monoclinic CaCr2O6 in No. 12 by HSE06 hybrid DFT => net magnetic moment μ 0.2 μB per atom
tetragonal SmScGe in No. 139 by HSE06 hybrid DFT => net magnetic moment μ 2.0 μB per atom; vs experiment: saturation moment per atom 0.06667 μB (approximate)